Simulation summary

compound & space group & system & method & remark & result & lab value \\
\hline
yttrium indium selenide YInSe$_{3}$ & #141 & - & HSE06 hybrid DFT & - & calculated smallest direct gap 1.76 eV; calculated electronic band gap E$_{g}$ with SOC included 1.63 eV; crystal density 4.94 g/cm³; ΔE vs. competing phases 54 meV per atom & - \\
scandium oxide Sc$_{6}$O & #162 & (0001) slab & DFT (PBEsol) & - & specific surface energy 1.45 J/m^2 & - \\
Sc$_{4}$Sb$_{3}$S & #65 & - & DFT (PBEsol) & - & net spin moment 0.00 μB per atom & - \\
barium copper selenide BaCu$_{2}$Se$_{2}$ & #62 & - & an optimally tuned hybrid (PBE-based) & - & tuned fraction of short-range exact exchange 31.9 %; spatial spread of the Wannier orbital on which the hybrid functional is tuned 2.78 Å² & - \\
Ta6W5Ir & Immm & - & r2SCAN meta-GGA & - & E$_{form}$ -0.24 eV per atom & - \\
zinc blende CdTe & #216 & - & r2SCAN meta-GGA & - & crystal density 5.65 g/cm³; cohesive energy of the solid 2.24 eV per atom & density = 5.85 g/cm³ (300 K), cohesive energy = 2.2 eV per atom \\
Ti$_{9}$C$_{4}$O$_{2}$ & #165 & - & r2SCAN meta-GGA & - & K$_{0}$ 210 GPa & - \\
CaNiAl4 & Pmma & - & r2SCAN meta-GGA & - & crystal density 3.29 g/cm³; ΔE vs. competing phases 3 meV per atom; cohesive energy of the solid 3.97 eV per atom; DOS at E$_{F}$ 0.22 per eV per atom & - \\
Ag2CuPTe4 & I-4 & interstitial O & the study of a defect (r2SCAN+rVV10, against HSE06's band edges) & - & E$_{form}$ (mid-gap Fermi level, growth conditions favoring the defect) 1.07 eV; ΔE$_{f}$ of the interstitial (E$_{F}$ at mid-gap, μ of the pure element) -1.89 eV & - \\
barium iron oxide Ba$_{3}$Fe$_{2}$O$_{6}$ & #139 & - & r2SCAN+rVV10 & - & maximum local magnetic moment 3.56 μB; μ_0M_s 0.00 T; min(E$_{non}$-FM) − E$_{FM}$ -230 meV per magnetic atom & - \\
TmBi$_{2}$O$_{4}$I & #123 & - & HSE06 hybrid DFT & 4f levels left out & calculated band gap 2.29 eV & - \\
LaWN3 & R3c & - & r2SCAN meta-GGA & - & static relative permittivity ε$_{r}$ screening a point charge 67.3 & - \\
orthorhombic CrVO$_{4}$ & - & - & r2SCAN+U & - & mean atomic volume 11.5 A^3/atom & volume = 11.38 Å³/atom (diffraction) \\
Cd4SeS3 & P-43m & (110) surface & r2SCAN+rVV10 & - & electron affinity (semilocal DFT) 4.87 eV; E$_{vac}$ − E$_{VBM}$ (semilocal DFT) 6.23 eV & - \\
Ta$_{4}$MoMn intermetallic & #123 & - & r2SCAN meta-GGA & - & elastic shear modulus 92 GPa; Young's modulus of elasticity 243 GPa & - \\
Rh$_{4}$Ge$_{3}$Sb & #6 & - & r2SCAN meta-GGA & - & elastic shear modulus 71 GPa; Young's modulus of elasticity 187 GPa & - \\
cinnabar-type HgSe & - & germanium-for-selenium substitution (Ge$_{\mathrm{Se}}$) & the study of a defect (r2SCAN+rVV10, against HSE06's band edges) & - & E$_{form}$ (mid-gap Fermi level, growth conditions favoring the defect) 1.57 eV & - \\
radium cobalt oxide Ra$_{3}$Co$_{2}$O$_{7}$ & #13 & - & r2SCAN meta-GGA & - & maximum local magnetic moment 2.08 μB; μ_0M_s 0.00 T; min(E$_{non}$-FM) − E$_{FM}$ -5 meV per magnetic atom & - \\
zinc tin fluoride ZnSnF$_{6}$ & #148 & - & r2SCAN+rVV10 & - & elongation of the equilibrium crystal habit 1.105; particle flatness (Wulff model) 1; relative area of the most exposed facet family in the Wulff construction 97 %; average surface energy of the equilibrium crystal shape 0.55 J/m^2; formation energy of a 5 nm nanoparticle -2.662 eV per atom; degree of sphericity of the equilibrium crystal habit 0.82 & - \\
Bi$_{24}$PtSb$_{7}$S$_{48}$ & #1 & (2-12) slab & r2SCAN+rVV10 & - & specific surface energy 0.36 J/m^2 & - \\
SrHf(BO$_{3}$)$_{2}$ & #148 & - & r2SCAN+rVV10, without spin-orbit coupling, averaged at 300 K, over all directions & - & direction-averaged hole mass 2.12 m₀ & - \\
Zr$_{2}$AuIn intermetallic & #123 & - & r2SCAN meta-GGA & - & mean atomic volume 20.7 A^3/atom & - \\
platinum indium selenide PtIn$_{7}$Se$_{20}$ & #1 & - & r2SCAN+rVV10 & - & crystal density 5.48 g/cm³; ΔE vs. competing phases 96 meV per atom; cohesive energy of the solid 3.18 eV per atom & - \\
MgHg3Te4 & P-43m & interstitial Cu & r2SCAN+rVV10 & may include the filling of a band & binding energy of an extra copper atom to the host lattice -1.40 eV & - \\
Au$_{2}$(SeO$_{3}$)$_{2}$(SeO$_{4}$) & #36 & - & derived from HSE06, and from the study of doping limits (r2SCAN+rVV10, against HSE06's band edges) & - & width of the Fermi-level window between the doping limits 3.09 eV & - \\
Sr & Fm-3m & - & r2SCAN+rVV10 & - & elongation of the equilibrium crystal habit 1; particle flatness (Wulff model) 1; average surface energy of the equilibrium crystal shape 0.381 J/m^2 & - \\
rhodium silicide Rh$_{5}$Si$_{3}$ & #55 & (041) slab & RPBE & on (041), C nearest to Rh, O to Si, at a higher saddle than the lowest, with the bond at 1.29 Å & E$_{TS}$ for CO$_{2}$ dissociation in RPBE 0.64 eV & - \\
Cr$_{5}$Rh intermetallic & #123 & - & r2SCAN meta-GGA & - & crystal density 7.59 g/cm³; ΔE vs. competing phases 79 meV per atom; cohesive energy of the solid 3.78 eV per atom; DOS at E$_{F}$ 0.69 per eV per atom & - \\
zinc indium telluride Zn$_{3}$In$_{2}$Te$_{6}$ & #146 & (10-10) slab & r2SCAN+rVV10 & - & specific surface energy 0.47 J/m^2 & - \\
SnGe$_{4}$O$_{9}$ & #5 & (100) slab & r2SCAN meta-GGA & - & ionization potential 6.35 eV & - \\
hafnium nickel germanide Hf$_{3}$Ni$_{4}$Ge$_{4}$ & #71 & - & r2SCAN meta-GGA & - & E$_{form}$ -0.69 eV per atom & - \\
Cu2InBSe4 & I-4 & - & r2SCAN+rVV10 & - & net spin moment 0.00 μB per atom & - \\